r2SCAN+rVV10 run on Li/P co-substituted GaN in the layered hexagonal phase, kept flat, with cation-site fractions of 8.33% and 8.33%, respectively, zero external stress, random alloy modelled by one Ga₄₀Li₄P₄N₄₈ SQS (remark: not checked against measurements) finished: unit-cell edge length a = 3.287 Å, c-axis lattice parameter = 4.605 Å
PBEsol run on B3-type GaN with cation-site occupancies of 12.5% Mg and 12.5% Sn, zero external stress, random alloy modelled by one Ga₃₆Mg₆Sn₆N₄₈ SQS (remark: not checked against measurements) finished: unit-cell edge length a = 4.577 Å
LDA run on Na/Ga co-substituted ZnO in the layered hexagonal phase, kept flat, with cation-site fractions of 16.7% and 16.7%, respectively, zero external stress, random alloy modelled by one Zn₃₂Na₈Ga₈O₄₈ SQS (remark: not checked against measurements) finished: unit-cell edge length a = 3.435 Å, c-axis lattice parameter = 4.350 Å
r2SCAN+rVV10 run on layered hexagonal phase of AlN with silicon on 6.25% of the cation sites and a compensating cation-vacancy concentration of 2.08% of those sites, constrained to stay flat, ε_xx = ε_yy = -3% referred to the wurtzite phase's (0001) plane, one SQS realization, Al₄₄Si₃N₄₈ (remark: not checked against measurements) finished: unit-cell edge length a = 3.002 Å, c-axis lattice parameter = 4.678 Å
r2SCAN+rVV10 run on Ca/Ge co-substituted AlN in the layered hexagonal phase, kept flat, with cation-site fractions of 16.7% and 16.7%, respectively, zero external stress, random alloy modelled by one Al₃₂Ca₈Ge₈N₄₈ SQS (remark: not checked against measurements) finished: unit-cell edge length a = 3.400 Å, c-axis lattice parameter = 4.341 Å
r2SCAN+rVV10 run on wurtzite-type GaN with strontium substituted on 25% and silicon on 25% of the cation sites, zero external stress, random alloy modelled by one Ga₂₄Sr₁₂Si₁₂N₄₈ SQS (remark: not checked against measurements) finished: unit-cell edge length a = 3.341 Å, c-axis lattice parameter = 5.264 Å
PBEsol run on Zn/Sn co-substituted AlN in the layered hexagonal phase, kept flat, with cation-site fractions of 12.5% and 12.5%, respectively, zero external stress, random alloy modelled by one Al₃₆Zn₆Sn₆N₄₈ SQS (remark: not checked against measurements) finished: unit-cell edge length a = 3.355 Å, c-axis lattice parameter = 4.359 Å
r2SCAN+rVV10 run on perovskite KTaO3, (111) film at +2% biaxial strain, space group Cm, pseudocubic axes a ≤ b ≤ c (remark: not checked against measurements) finished: unit-cell edge length a = 4.016 Å, cell length b = 4.016 Å, c-axis lattice constant = 4.021 Å, cell volume divided by the number of formula units = 64.79 Å3, average bond angle at the anions bridging octahedra = 176.4 °, greatest deviation of any interaxial angle from 90° = 1.3 °
r2SCAN+rVV10 run on anion-site Se-doped (4.17%) layered hexagonal ZnO, constrained flat, unstrained Zn₄₈O₄₆Se₂ supercell (remark: not checked against measurements) finished: unit-cell edge length a = 3.430 Å, c-axis lattice parameter = 4.561 Å
r2SCAN+rVV10 run on TiO₂ (anatase, 16 f.u.) with Sc on 1 of the Ti sites and Cl on 1 of the O sites, most stable configuration found, fully relaxed, Pm symmetry, ideal anatase axes, a ≤ b (remark: not checked against measurements) finished: unit-cell edge length a = 3.785 Å, cell length b = 3.835 Å, c-axis lattice constant = 9.608 Å, cell volume divided by the number of formula units = 34.86 Å3, greatest deviation of any interaxial angle from 90° = 0.3 °
PBEsol run on rock salt AlN with Sb on 4.17% of the cation sites, stress-free, one quasi-random Al46Sb2N48 cell (remark: not checked against measurements) finished: unit-cell edge length a = 4.102 Å
LDA run on zinc-blende Al₀.₆₇Sc₀.₃₃N co-doped with 2.08% Si on the cation sublattice and 2.08% C on the anion sublattice, zero external stress, random alloy modelled by one Al₃₁Sc₁₆SiCN₄₇ SQS (remark: not checked against measurements) finished: unit-cell edge length a = 4.495 Å
r2SCAN run on Ta₃B₄ in #71 finished: lattice parameter along the a axis = 3.1333 Å, b-axis length = 3.2854 Å, c-axis lattice parameter = 14.0039 Å; vs experiment: a = 3.133 Å (on the paper's own axes)
r2SCAN+rVV10 run on cation-codoped polar orthorhombic HfO₂ containing Sc (9.38% of cation sites) and V (9.38% of cation sites), zero external stress, random alloy modelled by one Hf₂₆Sc₃V₃O₆₄ SQS (remark: not checked against measurements) finished: unit-cell edge length a = 5.253 Å, b-axis length = 4.986 Å, c-axis lattice parameter = 5.031 Å
r2SCAN run on wurtzite-structure Zn₀.₆₇Mg₀.₃₃O with 4.17% cation-site occupancy by silicon and 4.17% charge-compensating metal-site vacancies, zero external stress, random alloy modelled by one Zn₂₈Mg₁₆Si₂O₄₈ SQS (remark: not checked against measurements) finished: unit-cell edge length a = 3.242 Å, c-axis lattice parameter = 5.144 Å
LDA run on rock salt Zn0.67Mg0.33O with Al on 8.33% of the cation sites and compensating vacancies on 4.17% of the cation sites, stress-free, one quasi-random Zn26Mg16Al4O48 cell (remark: not checked against measurements) finished: unit-cell edge length a = 4.171 Å
r2SCAN+rVV10 run on GaN in the NaCl (B1) structure containing 25% zinc and 8.33% molybdenum on the metal sites, zero external stress, random alloy modelled by one Ga₃₂Zn₁₂Mo₄N₄₈ SQS (remark: not checked against measurements) finished: unit-cell edge length a = 4.269 Å
r2SCAN+rVV10 run on (Mg, Nb) co-doped SrZrO₃ perovskite (1 Mg and 2 Nb on Zr sites per 8 f.u.), lowest-energy configuration found, zero stress, space group P-1, pseudocubic axes with a ≤ b ≤ c (remark: not checked against measurements) finished: unit-cell edge length a = 4.055 Å, cell length b = 4.058 Å, c-axis lattice constant = 4.064 Å, cell volume divided by the number of formula units = 66.87 Å3, average bond angle at the anions bridging octahedra = 158.6 °, greatest deviation of any interaxial angle from 90° = 0.1 °